| compound | symmetry | case | measured | theory | remark | volume [Å³/atom] |
|---|---|---|---|---|---|---|
| KAuICl | Cm | - | - | PBEsol | - | 44 |
| orthorhombic Li2SrSnTe2Se2 | #42 | - | - | r2SCAN-L | - | 29 |
| tetragonal Zr2MoAu | #123 | - | - | WC | - | 19 |
| trigonal Pb2SnSe2Te | #164 | +4.5% biaxial strain in the (10-10) plane | - | TM | - | 31 |
| cubic TiTaNbIr | #216 | -1% biaxial strain in the (001) plane | - | r²SCAN | - | 16 |
| ZnO | I4cm | - | ZnO (P63mc): volume = 11.90 Å³/atom (298 K, diffraction) | Tersoff (force field) | doubtful: it relaxed to a cell whose proportions differ from the given one's by over 8% | 14 |
| orthorhombic In3GaAs3Sb | #25 | - | - | HSE06 | - | 29 |
| tetragonal SrCuGe3 | #107 | - | - | LDA | - | 19 |
| PbHfO3 | Ima2 | - | PbHfO3 (Pbam): volume = 14.12 Å³/atom (diffraction) | r²SCAN | - | 15 |
| cubic CaMgLa2 | #225 | - | - | r2SCAN+SOC | - | 35 |
| B2 AlRu | - | - | volume = 13.39 Å³/atom (diffraction) | revTPSS | - | 13 |
| TiV2SiC4 | Pmm2 | - | - | r2SCAN+rVV10 | - | 11 |
| orthorhombic CrFePd8Au2 | #69 | - | - | PET-OMat-S (machine-learned potential) | not the ground state | 15 |
| SnSiO4 | I-4 | -3.6% uniaxial strain along [100] | - | N12 | - | 18 |
| Ti2PtPd | Cmmm | - | - | PET-MAD-S 1.6 (machine-learned potential) | - | 15 |
| monoclinic PdTaNbS4Se2 | #8 | - | - | rev-vdW-DF2 | - | 20 |
| orthorhombic Sn2Ge3Si3 | #38 | - | - | GFN1-xTB (tight binding) | - | 25 |
| cubic RhIr7 | #225 | - | - | LDA | - | 14 |
| trigonal Hf2MoSiC4 | #156 | +1.5% uniaxial strain along [1-100] | - | HSE06 | - | 14 |
| orthorhombic Ge3Si3C2 | #25 | at 6 GPa | - | rSCAN | - | 15 |
| MnFeNiGa | F-43m | at 5 GPa | - | PBEsol | - | 11 |
| orthorhombic BaSrMgSb2 | #36 | - | - | HISS | - | 36 |
| orthorhombic SnPb5Si2 | #38 | - | - | vdW-DF2 | - | 40 |
| argutite (GeO2) | - | - | volume = 9.26 Å³/atom (diffraction) | optB88-vdW | - | 10 |